Lattice constant a: calculated and measured

### cubic double perovskite Ba2NaOsO6
| source | value | notes |
|---|---|---|
| GGA-PBE | 8.357 Å | calculated |
| lab | 8.256 Å | 10 K, time-of-flight neutron powder diffraction |

### Mn6Ni16As7 (Fm-3m)
| source | value | notes |
|---|---|---|
| GGA-PBE | 11.32 Å | calculated |
| lab | 11.4 Å | diffraction |

### TbInO3 (P63cm)
| source | value | notes |
|---|---|---|
| HSE | 6.31 Å | calculated |
| GGA-PBE | 6.373 Å | calculated |
| PBE0 | 6.309 Å | calculated |
| r²SCAN | 6.31 Å | calculated |
| GGA-PBEsol | 6.294 Å | calculated |
| lab | 6.319 Å | hexagonal YMnO3 type |

### NaPrO2 (I41/amd)
| source | value | notes |
|---|---|---|
| GGA-PBEsol | 4.706 Å | calculated |
| lab | 4.762 Å | α-LiFeO2 type |
| lab | 4.763 Å | tetragonal α-LiFeO2 structure |